When NbWTi2O8 (Immm) is calculated with vdW-DF-cx, the volume is 11.0 Å³ per atom. We ran rVV10 on monoclinic ZrMo3Te8 (Pm, no. 6) (uniaxial ε_[001] = +2.4%, ε_⊥ = 0) and found that its mean distance to the nearest neighbour is 2.810 Å, its shortest distance from Mo to its first shell of neighbours is 2.744 Å and its longest distance from Mo to its first shell of neighbours is 3.124 Å. We ran PBEsol on Pb4Mg4S7Se (Cm) (-1% biaxial strain in the (100) plane) and found that its hole mass (harmonic mean over directions) is 0.363 m_e, its energy relative to the unstrained cell is 0.769 meV/atom and its mean in-plane stress, positive in tension is -0.439 GPa. When monoclinic V3Mn3Sn2 (Pm, no. 6) (pressure: 5 GPa) is calculated with LDA (remark: doubtful), the density of states within about 0.2 eV of the Fermi level is 0.795 states/eV per atom, the spin polarisation near the Fermi level is 6.52 % and the largest spin moment on one atom is 1.828 μB. When HfTiS4 (P3m1) is calculated with PET-OMat-S+D3(BJ) (machine-learned potential), the shear modulus (Hill average) is 23.78 GPa, the Young's modulus (Hill average) is 59.80 GPa, the elastic constant C11 is 131.6 GPa, the elastic constant C12 is 28.93 GPa, the elastic constant C13 is 12.65 GPa and the elastic constant C33 is 47.42 GPa. When tetragonal Ba3ZrTi2O9 (P4mm, no. 99) is calculated with PBEsol, the mean electron mass is 0.64 electron masses. We ran PBE on perovskite KNiF3 (+1.6% biaxial strain parallel to (001)) (remark: doubtful; without LO-TO splitting) and found that its top optical phonon is 442 cm⁻¹. Experiment gives unstrained KNiF3 (Pm-3m) a highest zone-centre phonon of 448 cm⁻¹ (at room temperature, by infrared reflectivity). When Sc3AlN4 (Cmmm) (+2% uniaxial strain along [001]) is calculated with LDA, the volume is 10.4 Å³ per atom.